Computed values

NbMoSeTe3 (P3m1) | rev-vdW-DF2 | volume 24.8 A^3/atom
Ga2TeSe, nanosheet | DFT (LDA) | ΔH_f -0.40 eV per atom
NiAs-type MnSb (#194) | RPBE | mean density of states in a window of roughly ±0.2 eV centred on E_F 0.581 states/eV per atom | spin polarization around the Fermi energy -3.25 % | maximum local spin moment 3.167 μ_B [experimental value: ordered moment = 3.3 μB (NiAs type, powder, for Mn, 293 K, magnetic form factor extrapolated to zero scattering vector, neutron diffraction)]
TaO2F (#123) | DFT-PBEsol (remark: doubtful) | direction-averaged hole mass m_h (harmonic mean) 1.671 mₑ
LiAsCr4O8 (Imm2) | DFT-PBEsol (remark: doubtful) | direction-averaged hole mass m_h (harmonic mean) 1.805 mₑ
Cd2PI (#160), (0001) plane strained biaxially by -1.5% | DFT (LDA) | volume 29.4 A^3/atom
LaYTi2O6 (#123) | MACE-MPA-0 (machine-learned potential) | volume 12.1 A^3/atom
CuIn2Sn2 (I4/mmm) | PET-OMAD-S (machine-learned potential) | arithmetic mean of the Voigt and Reuss shear moduli 5.60 GPa | isotropic Young's modulus in the Voigt–Reuss–Hill (VRH) scheme 16.22 GPa | C11 74.37 GPa | C12 41.97 GPa | C13 46.17 GPa | C33 54.45 GPa
rutile-type WO2, (001) plane strained biaxially by +1.2% | DFT-PBEsol (remark: doubtful) | mean density of states in a window of roughly ±0.2 eV centred on E_F 0.238 states/eV per atom
Ba2HfRuO6 (#225), uniaxially strained by +0.75% along [001] | DFT (r2SCAN) | mean density of states in a window of roughly ±0.2 eV centred on E_F 0.289 states/eV per atom | spin polarization around the Fermi energy -100 % | maximum local spin moment 1.431 μ_B | strain energy per atom 0.639 meV atom⁻¹ | uniaxial normal stress (compression negative) 2.146 GPa
wurtzite InN (#186), (0001) plane strained biaxially by +2.4% | DFT-PBE | volume 16.6 A^3/atom [experimental value: unstrained InN (P63mc): volume = 15.39 Å³/atom (diffraction)]
LaScCO (#160) | MACE-MPA-0 (machine-learned potential) | ΔH_f -1.67 eV per atom
CoFe (#65) | EAM (force field) | relative total energy (Pmm2 phase taken as zero) -2.46 meV atom⁻¹
In2Ga3AlP6 (#8) | PBE0@PBE | calculated energy band gap 2.69 eV
Sc2InN3 (#123), +4.5% uniaxial deformation along [001], cell otherwise fixed | DFT-PBEsol (remark: doubtful: the gap is so narrow that the bands may be inverted) | direction-averaged hole mass m_h (harmonic mean) 0.492 mₑ
AuGaO2 (#123) | DFT (LDA) | mean magnitude of the group velocity on the Fermi surface 2.304 10⁵ m/s